r²SCAN run on CdFe2O4 (cadmium ferrite) (Imma, orthorhombic) finished: Voigt–Reuss–Hill shear modulus = 61.43 GPa, E_Hill = 164.9 GPa, maximum spin magnetic moment on a single atom = 3.934 μ_B, Voigt-Reuss-Hill Poisson ratio ν_VRH = 0.342, polycrystalline longitudinal sound velocity = 6.594 km/s
PET-MAD-S 1.6 (machine-learned potential) run on Cd3HgS3Se (P4/mmm) finished: Voigt–Reuss–Hill shear modulus = 31.64 GPa, E_Hill = 83.08 GPa, elastic stiffness constant C11 = 113.1 GPa, elastic stiffness constant C12 = 53.74 GPa, elastic stiffness constant C13 = 51.93 GPa, elastic stiffness constant C33 = 124.3 GPa
PET-OMat-S (machine-learned potential) run on Gd2MoO6 (I-42m, tetragonal) finished: Voigt–Reuss–Hill shear modulus = 40.13 GPa, E_Hill = 107.7 GPa, elastic stiffness constant C11 = 145.1 GPa, elastic stiffness constant C12 = 95.74 GPa, elastic stiffness constant C13 = 87.53 GPa, elastic stiffness constant C33 = 196.0 GPa
PBEsol run on PbHg2STe2 (P3m1, trigonal) finished: Voigt–Reuss–Hill shear modulus = 11.56 GPa, E_Hill = 30.59 GPa, elastic stiffness constant C11 = 64.70 GPa, elastic stiffness constant C12 = 41.43 GPa, elastic stiffness constant C13 = 9.76 GPa, elastic stiffness constant C33 = 35.21 GPa
PBEsol run on wurtzite indium(III) nitride finished: Voigt–Reuss–Hill shear modulus = 53.95 GPa, E_Hill = 142.8 GPa, elastic stiffness constant C11 = 214.3 GPa, elastic stiffness constant C12 = 106.3 GPa, elastic stiffness constant C13 = 88.13 GPa, elastic stiffness constant C33 = 221.5 GPa [measured: C12 = 104 GPa (298 K); InN (P63mc): C11 = 225 GPa (film, grazing-incidence inelastic x-ray scattering), C13 = 108 GPa (film, grazing-incidence inelastic x-ray scattering), C33 = 265 GPa (film, grazing-incidence inelastic x-ray scattering)]
HSE06 run on CaSnTe2 (P4/mmm, tetragonal) finished: Voigt–Reuss–Hill shear modulus = 25.38 GPa, E_Hill = 63.43 GPa, elastic stiffness constant C11 = 78.32 GPa, elastic stiffness constant C12 = 40.37 GPa, elastic stiffness constant C13 = 10.24 GPa, elastic stiffness constant C33 = 101.4 GPa
SOGGA run on InGa3P3Sb (P3m1, trigonal) finished: Voigt–Reuss–Hill shear modulus = 35.02 GPa, E_Hill = 89.81 GPa, elastic stiffness constant C11 = 115.8 GPa, elastic stiffness constant C12 = 51.41 GPa, elastic stiffness constant C13 = 33.91 GPa, elastic stiffness constant C33 = 149.4 GPa
MACE-MPA-0 (machine-learned potential) run on FeH3 (iron trihydride) (Pm-3m, cubic) finished: Voigt–Reuss–Hill shear modulus = 144.2 GPa, E_Hill = 355.5 GPa, elastic stiffness constant C11 = 480.7 GPa, elastic stiffness constant C12 = 92.87 GPa, elastic stiffness constant C44 = 118.0 GPa, Voigt-Reuss-Hill Poisson ratio ν_VRH = 0.233
MACE-MPA-0 (machine-learned potential) run on Nb2NiAl3 (R-3m, rhombohedral) finished: Voigt–Reuss–Hill shear modulus = 100.1 GPa, E_Hill = 249.0 GPa, elastic stiffness constant C11 = 304.4 GPa, elastic stiffness constant C12 = 91.15 GPa, elastic stiffness constant C13 = 95.62 GPa, elastic stiffness constant C33 = 287.3 GPa
SevenNet-0 (machine-learned potential) run on La2AgSb2O (C2/m, monoclinic) finished: Voigt–Reuss–Hill shear modulus = 17.12 GPa, E_Hill = 46.20 GPa, Voigt-Reuss-Hill Poisson ratio ν_VRH = 0.350, polycrystalline longitudinal sound velocity = 3.306 km/s, transverse elastic wave velocity in the polycrystal = 1.589 km/s, θD from elastic constants = 178.8 K
MACE-MPA-0 (machine-learned potential) run on Sr2CaZr3O9 (Pm, monoclinic) finished: Voigt–Reuss–Hill shear modulus = 79.65 GPa, E_Hill = 202.4 GPa, Voigt-Reuss-Hill Poisson ratio ν_VRH = 0.271, polycrystalline longitudinal sound velocity = 7.125 km/s, transverse elastic wave velocity in the polycrystal = 3.996 km/s, θD from elastic constants = 548.7 K
PET-MAD-S 1.6 (machine-learned potential) run on Nb6Sn2As (P-62m) finished: Voigt–Reuss–Hill shear modulus = 57.73 GPa, E_Hill = 152.6 GPa, elastic stiffness constant C11 = 220.1 GPa, elastic stiffness constant C12 = 107.7 GPa, elastic stiffness constant C13 = 114.4 GPa, elastic stiffness constant C33 = 176.2 GPa
rev-vdW-DF2 run on PdS6Br2 (P-1, triclinic) finished: Voigt–Reuss–Hill shear modulus = 11.35 GPa, E_Hill = 28.93 GPa, Voigt-Reuss-Hill Poisson ratio ν_VRH = 0.274, mh* (harmonic average over directions) = 1.234 m₀
PET-OMat-S (machine-learned potential) run on LaGaO3 (lanthanum gallate) (Imma, orthorhombic) finished: Voigt–Reuss–Hill shear modulus = 68.00 GPa, E_Hill = 178.4 GPa, Voigt-Reuss-Hill Poisson ratio ν_VRH = 0.312, polycrystalline longitudinal sound velocity = 5.968 km/s, transverse elastic wave velocity in the polycrystal = 3.121 km/s, θD from elastic constants = 451.4 K
rev-vdW-DF2 run on beta-oxygen finished: Voigt–Reuss–Hill shear modulus = 1.96 GPa, E_Hill = 5.23 GPa, elastic stiffness constant C11 = 8.14 GPa, elastic stiffness constant C12 = 4.75 GPa, elastic stiffness constant C13 = 0.88 GPa, elastic stiffness constant C33 = 17.80 GPa
r²SCAN run on MnNi2Al3 (P4/mmm, tetragonal) (remark: not the ground state; doubtful) finished: Voigt–Reuss–Hill shear modulus = 74.63 GPa, E_Hill = 187.7 GPa, elastic stiffness constant C11 = 189.6 GPa, elastic stiffness constant C12 = 86.20 GPa, elastic stiffness constant C13 = 112.5 GPa, elastic stiffness constant C33 = 158.5 GPa
PET-MAD-S 1.6 (machine-learned potential) run on Au2CuSnTe4 (I-42m, tetragonal) finished: Voigt–Reuss–Hill shear modulus = 13.52 GPa, E_Hill = 37.42 GPa, elastic stiffness constant C11 = 62.13 GPa, elastic stiffness constant C12 = 47.14 GPa, elastic stiffness constant C13 = 50.45 GPa, elastic stiffness constant C33 = 65.60 GPa
MACE-MPA-0 (machine-learned potential) run on ZrCrNb2C4 (C2/m, monoclinic) finished: Voigt–Reuss–Hill shear modulus = 150.8 GPa, E_Hill = 380.1 GPa, Voigt-Reuss-Hill Poisson ratio ν_VRH = 0.261, polycrystalline longitudinal sound velocity = 8.154 km/s, transverse elastic wave velocity in the polycrystal = 4.639 km/s, θD from elastic constants = 686.8 K
SevenNet-l3i5 (machine-learned potential) run on Au4Ga4TeSe7 (Pm, monoclinic) finished: Voigt–Reuss–Hill shear modulus = 5.80 GPa, E_Hill = 15.79 GPa, Voigt-Reuss-Hill Poisson ratio ν_VRH = 0.360, polycrystalline longitudinal sound velocity = 2.053 km/s, transverse elastic wave velocity in the polycrystal = 0.959 km/s, θD from elastic constants = 105.0 K
MACE-MPA-0 (machine-learned potential) run on V2MoTiN4 (P-6m2, hexagonal), keeping the V2MoCrN4 lattice finished: Voigt–Reuss–Hill shear modulus = 182.4 GPa, E_Hill = 478.8 GPa, elastic stiffness constant C11 = 632.7 GPa, elastic stiffness constant C12 = 277.3 GPa, elastic stiffness constant C13 = 310.6 GPa, elastic stiffness constant C33 = 794.3 GPa
MACE-MPA-0 (machine-learned potential) run on Ca5BiPO2 (Cm, monoclinic) finished: Voigt–Reuss–Hill shear modulus = 24.86 GPa, E_Hill = 63.66 GPa, Voigt-Reuss-Hill Poisson ratio ν_VRH = 0.280, polycrystalline longitudinal sound velocity = 4.665 km/s, transverse elastic wave velocity in the polycrystal = 2.578 km/s, θD from elastic constants = 299.4 K
PET-OMAD-S (machine-learned potential) run on Sn2Zn2SeTe3 (I4/mmm) finished: Voigt–Reuss–Hill shear modulus = 23.86 GPa, E_Hill = 62.42 GPa, elastic stiffness constant C11 = 108.6 GPa, elastic stiffness constant C12 = 31.63 GPa, elastic stiffness constant C13 = 28.23 GPa, elastic stiffness constant C33 = 95.97 GPa
SevenNet-l3i5 (machine-learned potential) run on PdSn3P4 (I-42m, tetragonal) finished: Voigt–Reuss–Hill shear modulus = 8.56 GPa, E_Hill = 24.50 GPa, elastic stiffness constant C11 = 70.16 GPa, elastic stiffness constant C12 = 54.14 GPa, elastic stiffness constant C13 = 52.59 GPa, elastic stiffness constant C33 = 70.38 GPa
EAM (force field) run on TiTa4W5 (P4/mmm, tetragonal) finished: Voigt–Reuss–Hill shear modulus = 101.8 GPa, E_Hill = 266.6 GPa, elastic stiffness constant C11 = 340.1 GPa, elastic stiffness constant C12 = 181.6 GPa, elastic stiffness constant C13 = 179.9 GPa, elastic stiffness constant C33 = 335.7 GPa
SevenNet-0 (machine-learned potential) run on Cs2MnFeC6N6 (Fm-3m, cubic) finished: Voigt–Reuss–Hill shear modulus = 6.42 GPa, E_Hill = 18.73 GPa, elastic stiffness constant C11 = 83.76 GPa, elastic stiffness constant C12 = 73.62 GPa, elastic stiffness constant C44 = 7.51 GPa, Voigt-Reuss-Hill Poisson ratio ν_VRH = 0.460
PET-MAD-S 1.6 (machine-learned potential) run on AgIn3As2S2 (P-4m2) finished: Voigt–Reuss–Hill shear modulus = 16.10 GPa, E_Hill = 43.96 GPa, elastic stiffness constant C11 = 89.41 GPa, elastic stiffness constant C12 = 30.64 GPa, elastic stiffness constant C13 = 46.39 GPa, elastic stiffness constant C33 = 65.25 GPa
PET-OMat-S (machine-learned potential) run on Fe2Co2Pt4Ni5 (Cm, monoclinic) finished: Voigt–Reuss–Hill shear modulus = 76.72 GPa, E_Hill = 200.8 GPa, Voigt-Reuss-Hill Poisson ratio ν_VRH = 0.309, polycrystalline longitudinal sound velocity = 4.593 km/s, transverse elastic wave velocity in the polycrystal = 2.415 km/s, θD from elastic constants = 345.0 K
PET-OMAD-S (machine-learned potential) run on Pb2Sn2STe3 (P4/mmm, tetragonal) finished: Voigt–Reuss–Hill shear modulus = 21.32 GPa, E_Hill = 55.12 GPa, elastic stiffness constant C11 = 72.71 GPa, elastic stiffness constant C12 = 52.77 GPa, elastic stiffness constant C13 = 7.05 GPa, elastic stiffness constant C33 = 119.4 GPa
PBEsol run on Cs2GeI4 (I4/mmm, tetragonal) finished: Voigt–Reuss–Hill shear modulus = 6.08 GPa, E_Hill = 15.99 GPa, elastic stiffness constant C11 = 35.99 GPa, elastic stiffness constant C12 = 4.80 GPa, elastic stiffness constant C13 = 5.58 GPa
PET-OMat-S (machine-learned potential) run on Ru4Cu2NiAl7 (C2/m, monoclinic) finished: Voigt–Reuss–Hill shear modulus = 78.19 GPa, E_Hill = 203.0 GPa, Voigt-Reuss-Hill Poisson ratio ν_VRH = 0.298, polycrystalline longitudinal sound velocity = 6.236 km/s, transverse elastic wave velocity in the polycrystal = 3.343 km/s, θD from elastic constants = 470.2 K
MACE-MPA-0 (machine-learned potential) run on Sc3ZrPd2 (P4/mmm, tetragonal) finished: Voigt–Reuss–Hill shear modulus = 36.53 GPa, E_Hill = 95.85 GPa, elastic stiffness constant C11 = 136.3 GPa, elastic stiffness constant C12 = 52.98 GPa, elastic stiffness constant C13 = 68.35 GPa, elastic stiffness constant C33 = 113.3 GPa
MACE-MPA-0+D3(BJ) (machine-learned potential) run on Ba2Y2Ge2O (I4/mmm, tetragonal) finished: Voigt–Reuss–Hill shear modulus = 29.15 GPa, E_Hill = 72.14 GPa, elastic stiffness constant C11 = 107.6 GPa, elastic stiffness constant C12 = 40.71 GPa, elastic stiffness constant C13 = 14.08 GPa, elastic stiffness constant C33 = 73.98 GPa